Formula, Space group, Case, Functional, Result, lab value
TiNb2Ru6Al3, #139, "V_{Ru} (q = 0) defect (next to 4 Al and 4 Nb), 24-atom cell", LDA (VWN), electronic DOS in a window of about ±0.4 eV centered on the Fermi energy 0.417 states/eV per atom, -
TiNb2C(10-10) slab, #194, 8.0 Å film, DFT-r2SCAN, work function 3.39 eV, -
Y2Pd5Si2, #123, -, N12, electronic DOS in a window of about ±0.4 eV centered on the Fermi energy 0.336 states/eV per atom, -
ZrSiO4, I41/amd, "W substituting for Si, 1 in 6", DFT-r2SCAN, theoretical largest eigenvalue gap in the neighborhood of the Fermi level 3.085 eV; theoretical E_gap (HOMO-LUMO) 1.169 eV, undoped ZrSiO4 (I41/amd): band gap = 7.1 eV (estimate from synchrotron-excited luminescence spectra)